Ba1 Fe2 O5 Y1 (P4/mmm, No. 123) | PBEsol | D(E) averaged from about 0.2 eV below to about 0.2 eV above EF 0.401 states/eV per atom | spin polarization ratio near the Fermi energy -34.44 % | largest local spin magnetic moment μ_spin 3.008 μB
Ni1 Pd1 Ti2 (Pm, No. 6) | r²SCAN | D(E) averaged from about 0.2 eV below to about 0.2 eV above EF 0.980 states/eV per atom | Fermi-surface average of vF 2.737 10⁵ m/s
HfSTe (R-3m), at 8 GPa | optB88-vdW | D(E) averaged from about 0.2 eV below to about 0.2 eV above EF 0.268 states/eV per atom
Ni6InSb (P4/mmm) | r²SCAN | D(E) averaged from about 0.2 eV below to about 0.2 eV above EF 0.693 states/eV per atom
Ti6In2N (P4/mmm) | PBEsol | D(E) averaged from about 0.2 eV below to about 0.2 eV above EF 1.211 states/eV per atom
Ba1 P2 Ta1 (R3̄m, No. 166) | PBEsol | D(E) averaged from about 0.2 eV below to about 0.2 eV above EF 0.548 states/eV per atom | Fermi-surface average of vF 4.290 10⁵ m/s | arithmetic mean of the Voigt and Reuss shear moduli 53.33 GPa | isotropic Young's modulus in the Voigt–Reuss–Hill (VRH) scheme 134.3 GPa | elastic stiffness constant C11 149.4 GPa | elastic stiffness constant C12 44.62 GPa
Fe6CoPt2Ni (P4mm), at 2.5 GPa | r²SCAN | D(E) averaged from about 0.2 eV below to about 0.2 eV above EF 0.620 states/eV per atom | spin polarization ratio near the Fermi energy -58.71 % | largest local spin magnetic moment μ_spin 3.271 μB
F1 N2 Na2 (C2/m, No. 12) | AM05 | D(E) averaged from about 0.2 eV below to about 0.2 eV above EF 0.370 states/eV per atom
Ag1 Cu6 (R3̄m, No. 166) | r²SCAN | D(E) averaged from about 0.2 eV below to about 0.2 eV above EF 0.296 states/eV per atom
Ti2V3Rh (R-3m) | HSE06 | D(E) averaged from about 0.2 eV below to about 0.2 eV above EF 0.291 states/eV per atom | arithmetic mean of the Voigt and Reuss shear moduli 82.98 GPa | isotropic Young's modulus in the Voigt–Reuss–Hill (VRH) scheme 218.4 GPa | elastic stiffness constant C11 285.7 GPa | elastic stiffness constant C12 132.0 GPa | elastic stiffness constant C13 156.0 GPa
Pt6 Sn1 Sr2 (C2/m, No. 12), in the Sr₂Ni₆Sn lattice | PBEsol | D(E) averaged from about 0.2 eV below to about 0.2 eV above EF 0.295 states/eV per atom
gamma-Cu3Sn (Fm-3m) | HSE06 | D(E) averaged from about 0.2 eV below to about 0.2 eV above EF 0.169 states/eV per atom | Fermi-surface average of vF 15.36 10⁵ m/s
Ni5Cu (P-6m2), +0.75% biaxial strain in the (0001) plane | HSE06 | D(E) averaged from about 0.2 eV below to about 0.2 eV above EF 0.298 states/eV per atom | spin polarization ratio near the Fermi energy -24.43 % | largest local spin magnetic moment μ_spin 1.060 μB
Fe1 Ge1 Mn1 (P6₃/mmc, No. 194) | PBEsol+SOC | D(E) averaged from about 0.2 eV below to about 0.2 eV above EF 0.753 states/eV per atom | largest local spin magnetic moment μ_spin 2.273 μB | magnitude of the largest atomic orbital magnetic moment 0.016 μB
Pd7Pb (Fm-3m), at 6 GPa | BEEF-vdW | D(E) averaged from about 0.2 eV below to about 0.2 eV above EF 1.286 states/eV per atom
Ge4 Ir1 Pd2 (P1̄, No. 2), +2% [001] uniaxial strain | PBEsol (remark: doubtful: it relaxed to a cell whose proportions differ from the given one's by over 8%) | D(E) averaged from about 0.2 eV below to about 0.2 eV above EF 0.296 states/eV per atom | elastic strain energy 3.827 meV per atom | axial stress under uniaxial loading (tensile positive) 3.840 GPa
Cu5 Ni1 (Cmmm, No. 65), 5 GPa | WC | D(E) averaged from about 0.2 eV below to about 0.2 eV above EF 0.375 states/eV per atom
TaTiAlMo5 (I4mm) | PBEsol | D(E) averaged from about 0.2 eV below to about 0.2 eV above EF 0.879 states/eV per atom
Au4 In1 (Imma, No. 74) | r²SCAN | D(E) averaged from about 0.2 eV below to about 0.2 eV above EF 0.299 states/eV per atom
Cr2 Fe1 Ga1 N1 (P4/mmm, No. 123) | r²SCAN | D(E) averaged from about 0.2 eV below to about 0.2 eV above EF 0.691 states/eV per atom | spin polarization ratio near the Fermi energy 14.31 % | largest local spin magnetic moment μ_spin 2.398 μB
B1 Mg2 Pd6 (Fm3̄m, No. 225), +1.5% [110] uniaxial strain | PBEsol | D(E) averaged from about 0.2 eV below to about 0.2 eV above EF 0.383 states/eV per atom | elastic strain energy 1.544 meV per atom | axial stress under uniaxial loading (tensile positive) 2.282 GPa
ordered Y₂Si₀.₅Ge₀.₅Se (Cmmm, No. 65) | LDA | D(E) averaged from about 0.2 eV below to about 0.2 eV above EF 0.208 states/eV per atom
Au1 Ba1 Ge3 (I4mm, No. 107) | PBEsol | D(E) averaged from about 0.2 eV below to about 0.2 eV above EF 0.239 states/eV per atom
N4 Sc2 Ti3 (P3̄m1, No. 164) | optPBE-vdW | D(E) averaged from about 0.2 eV below to about 0.2 eV above EF 0.478 states/eV per atom
Ta2Se3 (P21/m), +3% biaxial strain in the (001) plane, other dimensions held | HSE06 | D(E) averaged from about 0.2 eV below to about 0.2 eV above EF 0.269 states/eV per atom | elastic strain energy 15.66 meV per atom | ⟨σ∥⟩ (tension positive) 4.086 GPa
Co5 Cu1 (Cmmm, No. 65), (100) plane strained biaxially by +0.75% | PBEsol | D(E) averaged from about 0.2 eV below to about 0.2 eV above EF 1.052 states/eV per atom | spin polarization ratio near the Fermi energy -68.47 % | largest local spin magnetic moment μ_spin 1.694 μB | elastic strain energy 1.045 meV per atom | ⟨σ∥⟩ (tension positive) 1.976 GPa
Nb1 Pt2 S1 Se5 (P3m1, No. 156) | r²SCAN+D3(BJ) | D(E) averaged from about 0.2 eV below to about 0.2 eV above EF 0.278 states/eV per atom
Sr2CuWO6 (C2/m) | PBEsol | D(E) averaged from about 0.2 eV below to about 0.2 eV above EF 0.142 states/eV per atom | spin polarization ratio near the Fermi energy -39.85 % | largest local spin magnetic moment μ_spin 0.596 μB; vs lab value: Sr2CuWO6 (I4/m): ordered moment = 0.57 μB (for Cu, at 3 K, by neutron diffraction, on a powder)
Cu1 Ir7 (Fm3̄m, No. 225), (001) plane strained biaxially by -1% | LDA | D(E) averaged from about 0.2 eV below to about 0.2 eV above EF 1.326 states/eV per atom
CrB-type ScSi, (100) plane strained biaxially by +3% | HSE06 | D(E) averaged from about 0.2 eV below to about 0.2 eV above EF 0.401 states/eV per atom | Fermi-surface average of vF 5.963 10⁵ m/s
Ag7Cu (Fmmm) | HSE06 | D(E) averaged from about 0.2 eV below to about 0.2 eV above EF 0.250 states/eV per atom
S1 Zr1 (P4/nmm, No. 129), (110) plane strained biaxially by +3% | PBEsol | D(E) averaged from about 0.2 eV below to about 0.2 eV above EF 0.703 states/eV per atom | Fermi-surface average of vF 4.659 10⁵ m/s | elastic strain energy 28.57 meV per atom | ⟨σ∥⟩ (tension positive) 7.979 GPa